DFT results

In2Ga2P3Sb in Cm | PBEsol | cell parameter a 13.70 Å | lattice constant b 4.088 Å | lattice parameter c 7.146 Å | mass per unit volume 4.920 g cm⁻³ | average nearest-neighbour interatomic distance 2.446 Å | lattice parameter β (conventional cell) 100.1 °
α-aluminium arsenate, +3% isotropic strain within the (0001) plane | PBEsol | strain along the (0001) plane normal -1.169 %
Na3AgO in Pm-3m | r2SCAN | electron effective mass m* 0.22 m_0
AgAuGa2O4 in P-6m2 | PBEsol | VRH shear modulus G 52.76 GPa | E_VRH 143.0 GPa | C11 248.1 GPa | C12 96.89 GPa | C13 97.99 GPa | C33 445.3 GPa
ZrHfO4 in P-4m2, +2% biaxial (001) strain at constant perpendicular cell length | PET-MAD-S 1.6 (machine-learned potential) | lowest optical-branch frequency at the BZ center (negative for an imaginary mode) -43.39 cm^-1
Mn2BiSb3O8 in Ama2 | PBE+U | maximum local spin moment 4.600 Bohr magnetons
CsSnBrI2 perovskite in P4/mmm, -0.75% isotropic strain within the (001) plane | r2SCAN | cell parameter a 6.216 Å | lattice parameter c 5.833 Å | mass per unit volume 4.312 g cm⁻³ | average nearest-neighbour interatomic distance 3.262 Å | shortest I nearest-neighbour distance 3.108 Å | distance from I to its farthest first-shell neighbor 3.108 Å
HfSnSe4 in P2/m, at a pressure of 4 GPa | PBE+D3(BJ) | V/N 23.0 Å3/atom
ringwoodite (magnesium orthosilicate) | rigid-ion Morse (force field) (remark: without LO-TO splitting) | maximum zone-center phonon frequency (no LO-TO splitting) 881 cm^-1 [lab value: highest zone-centre phonon = 837 cm⁻¹ (spinel, powder, micro-Raman)]
Zn2SSe in P3m1, +3% biaxial (0001) strain at constant perpendicular cell length | PBE (remark: without LO-TO splitting) | maximum zone-center phonon frequency (no LO-TO splitting) 269 cm^-1
Sn2Si5 in Imma | PET-OMat-S (machine-learned potential) | lowest optical-branch frequency at the BZ center (negative for an imaginary mode) 11.45 cm^-1
CuI, sheet, -3% uniaxial strain in its plane, at right angles to a shortest lattice vector | PBE | average nearest-neighbour interatomic distance 2.677 Å | z_max − z_min of the atomic positions 3.491 Å | shortest I nearest-neighbour distance 2.677 Å | distance from I to its farthest first-shell neighbor 2.677 Å